Computed values

ordered AlP0.75As0.25 (Cm) by DFT (r2SCAN) -> mean electronic dielectric constant ε∞ 7.543, static refractive index n(0) averaged over directions 2.747
NbBaS3 (P63/mmc), Bi-for-Nb substitution (Bi_Nb), 1 in 6 by DFT (r2SCAN) -> a-axis length 6.915 Å, c-axis lattice parameter 5.999 Å, average distance from the dopant site to its 6 nearest neighbors 2.753 Å, lattice volume change on a per-atom basis 4.696 %
VMoO5 (P4/n), sheet, 1 layer by hybrid DFT (HSE06) -> magnetic moment per atom 0.1 μ_B/atom
Ti3ScN4 (Cmmm) by DFT (LDA) (remark: doubtful: it includes the strain energy of another functional's geometry) -> ΔEf -2.2 eV per atom
WSSe (R3m), ultrathin sheet, 2 layers by GLLB-SC -> calculated min. direct gap 1.602 eV [measured: WSSe (alloy, P63/mmc): optical gap 1.77 eV (1 layer, micro-photoluminescence peak)]
NiCoIrSi6(100) surface (Imm2), 3.8 Å film by DFT-PBE -> vacuum work function 4.6 eV
wurtzite GaN (P63mc), (10-10) surface, 11.2 Å film by r²SCAN+D3(BJ) -> IP 5.9 eV [measured: GaN (P63mc): ionisation energy 7.5 eV (p-type; sum of electron affinity and band gap)]
CoCu2, (001) film, about 11 Å thick, with Ni for the outermost Cu by DFT-PBEsol -> average nearest-neighbor distance ⟨dNN⟩ 2.402 Å, vertical distance between the top and bottom atoms 8.822 Å, separation between a replacement atom and the closest atom in the rest of the thin film 2.379 Å
CrLiSSe (R3m), neutral S on the Se site (S_Se), 28-atom cell by DFT-PBE -> mean radial displacement of the defect's first coordination shell (positive outward) -0.068 Å, maximum host-atom displacement 0.091 Å
TiFeB2 (Pmn21), (100) surface, 9.1 Å film by DFT-PBE (remark: not the ground state) -> magnetic moment per atom 0.2 μ_B/atom
Al5ScN6 (Cm), neutral N monovacancy (V_N) (site 2 of 6), 36-atom cell, from the pure elements by SevenNet-0 (machine-learned potential) -> defect formation enthalpy ΔHf 4.9 eV
GeSiO4 (C2221), (110) surface, 15.0 Å film by HSE06@PBE -> calculated Eg 5.9 eV